Simulation summary

Crystal  Space group  Case  Theory  Remark  Result  expt.
LaB6  Pm-3m  -  PET-MAD-S 1.6 (machine-learned potential)  -  mean atomic volume 10.4 A^3/atom  volume 10.26 Å³/atom (diffraction)
WGeC2  R3m  -  DFT-r2SCAN  -  electronic DOS in a window of about ±0.2 eV centered on the Fermi energy 0.328 states/eV per atom; mean Fermi speed 4.234 10⁵ m/s; ħω_p (directional average) 3.826 eV; intraband plasma energy for polarisation parallel to the basal plane 4.065 eV; ω_p ∥ c 3.296 eV; direction-averaged ρλ 15.84 10⁻¹⁶ Ω m²  -
KNa2Sb  Fm-3m  at 6 GPa  GW (G₀W₀@PBE)  -  theoretical bandgap energy 2.49 eV  KNa2Sb (Fm-3m) at ambient pressure: band gap 1.0 eV
InGaP2  P3m1  [0001] axis strained uniaxially by +1.2%  PET-OMAD-S (machine-learned potential)  -  mean atomic volume 22.9 A^3/atom  -
LiPdGa2  Fm-3m  -  DFT (LDA)  -  mean atomic volume 13.6 A^3/atom  volume 13.87 Å³/atom (diffraction)
Ta2RuCu  I4/mmm  -  DFT-r2SCAN  without LO-TO splitting  ω_max(Γ) 223 1/cm  -
rock-salt ScS  Fm-3m  at 4 GPa  MACE-MPA-0 (machine-learned potential)  without LO-TO splitting  ω_max(Γ) 310 1/cm  -
H-phase Ti2CS  -  under biaxial strain of +2% in the (0001) plane  DFT-PBEsol  -  lattice parameter along the a axis 3.228 Å; lattice parameter c 11.02 Å; density 4.669 g/cm3; mean NN distance 2.245 Å; shortest bond length from S to its first coordination sphere 2.495 Å; first-shell S bond distance (max.) 2.495 Å  unstrained Ti2CS (Ti2CS type, P63/mmc): a = 3.209, c = 11.21 Å (298 K); unstrained Ti2CS (211 MAX phase, P63/mmc): density 4.6 g/cm³
PtAg  P4/mmm  -  DFT-PBEsol  -  density 16.00 g/cm3; mean NN distance 2.752 Å; lattice parameter along the a axis 2.752 Å; lattice parameter c 4.150 Å; average nearest-neighbor distance at the 12-coordinate Ag site 2.814 Å  -
α-Ta  -  -  DFT-PBEsol  -  mean atomic volume 17.7 A^3/atom  volume 18.06 Å³/atom (diffraction)
β-cristobalite-type GeO2  I-42d  -  DFT-PBEsol  -  incompressibility 26 GPa  GeO2 (rutile, P42/mnm): bulk modulus 265 GPa (single crystal, isothermal, K' assumed 4, diamond anvil cell XRD)
AsB3N4  P-43m  -  DFT-PBEsol  -  electronic DOS in a window of about ±0.2 eV centered on the Fermi energy 0.288 states/eV per atom  -
ZrWAl6  P4/mmm  -  DFT-r2SCAN  -  incompressibility 131 GPa  -
Li2CaGeO4  I-42m  -  DFT-PBE  -  mean atomic volume 11.4 A^3/atom  volume 10.89 Å³/atom (diffraction)
rhombohedral Sb  -  [1-100] axis strained uniaxially by +1%  DFT-PBEsol  -  mean transverse normal strain -0.381 %  -
rock-salt SrS  Fm-3m  -  revPBE  -  electron effective mass 0.44 m₀  -
CdO  Fm-3m  -  DFT-PBE  without LO-TO splitting  ω_max(Γ) 235 1/cm  highest zone-centre phonon 262 cm⁻¹ (rocksalt, infrared measurements)
Hf2Al  I4/mcm  -  DFT-PBEsol  -  mean atomic volume 19.8 A^3/atom  -
omega-phase Ti  -  -  DFT-PBEsol  -  lattice parameter along the a axis 4.515 Å; lattice parameter c 2.799 Å; density 4.825 g/cm3; mean NN distance 2.671 Å; shortest bond length from Ti to its first coordination sphere 2.607 Å; first-shell Ti bond distance (max.) 2.959 Å  a = 4.625, c = 2.813 Å (ω, hexagonal, 298 K); Ti (α, hexagonal, P63/mmc): density 4.5 g/cm³
RbInSe2  R-3m  -  PET-OMAD-S (machine-learned potential)  -  Voigt–Reuss–Hill shear modulus 17.67 GPa; modulus of elasticity (Hill average) 46.04 GPa; C11 61.20 GPa; C12 30.90 GPa; C13 24.31 GPa; C33 68.23 GPa  -
B2NAs  P-4m2  +2% biaxial strain in the (100) plane  DFT-HSE06  -  theoretical smallest valence-to-conduction band gap at the same k-point 0.682 eV  -
GeSiC2  P-4m2  under biaxial strain of +1% in the (100) plane  DFT-PBE  -  theoretical bandgap energy 1.42 eV  -
Pt  Fm-3m  -  DFT-PBEsol  -  electronic DOS in a window of about ±0.2 eV centered on the Fermi energy 1.787 states/eV per atom; mean Fermi speed 4.305 10⁵ m/s; Voigt–Reuss–Hill shear modulus 67.88 GPa; modulus of elasticity (Hill average) 188.9 GPa; C11 360.1 GPa; C12 254.8 GPa  shear modulus 64 GPa (fcc), Young's modulus 170 GPa (fcc, 293 K), C11 358 GPa (extrapolated to 0 K), C12 245.8 GPa (single crystal, 300 K, inelastic X-ray scattering)
B2 ScRu  Pm-3m  +0.5% biaxial strain in the (001) plane  PET-MAD-S 1.6 (machine-learned potential)  -  strain-induced change in total energy 0.758 meV atom⁻¹; mean in-plane normal stress in the tension-positive convention 1.377 GPa  -